First-principles data

r2SCAN predicts that rutile ZnF2 [P4_2/mnm] has a volume of 12 Å³ per atom. When it is measured, the volume is 11.56 Å³/atom (diffraction).

GLLB-SC predicts that TiGeO4 [Pmmm] (+1% uniaxial deformation along [100]) has an electron effective mass of 0.50 electron masses.

r2SCAN gives Ba2PbSnO6 [I4/m] (at 6 GPa) a hole mass (harmonic mean over directions) of 1.505 m_e.

r2SCAN gives CaCdZn10 [P6/mmm] ([11-20] axis strained by +3.6%, remaining dimensions unchanged) a mean distance to the nearest neighbour of 2.673 Å, a shortest distance from Ca to its first shell of neighbours of 3.078 Å and a longest distance from Ca to its first shell of neighbours of 3.466 Å.

r2SCAN gives SrGa2 [P6/mmm] (-4.5% uniaxial deformation along [1-100]) a density of states within about 0.2 eV of the Fermi level of 0.375 states/eV per atom, a mean Fermi velocity of 6.245 10⁵ m/s and a uniaxial stress, positive in tension of -6.171 GPa.

LDA gives InSnTe2 [P4/mmm] (+0.5% biaxial strain in the (001) plane) a lowest optical phonon at the zone centre (negative if imaginary) of 33.52 cm⁻¹.

PBE+D3(BJ) predicts that NaSi2N3 [Cmc21] has a volume of 11 Å³ per atom. Experiment gives it a volume of 10.59 Å³/atom (293 K, diffraction).

PET-OMat-S (machine-learned potential) gives MgCd2Zn2S5 [R3m] a lowest optical phonon at the zone centre (negative if imaginary) of 35.81 cm⁻¹.

PET-OMat-S (machine-learned potential) predicts that Ba3Mo2O7 [I4/mmm] has a bulk modulus of 109 GPa.

PET-MAD-S 1.6+D3(BJ) (machine-learned potential) gives SnMoS4 [P-6m2] a formation energy of -0.6 eV per atom.

rev-vdW-DF2 gives LiInO2 [P4/mmm] (at 20 GPa) a change in volume of -10.80 %.

PBEsol predicts that Cd3PbS4 [Amm2] has a formation energy of -0.5 eV per atom.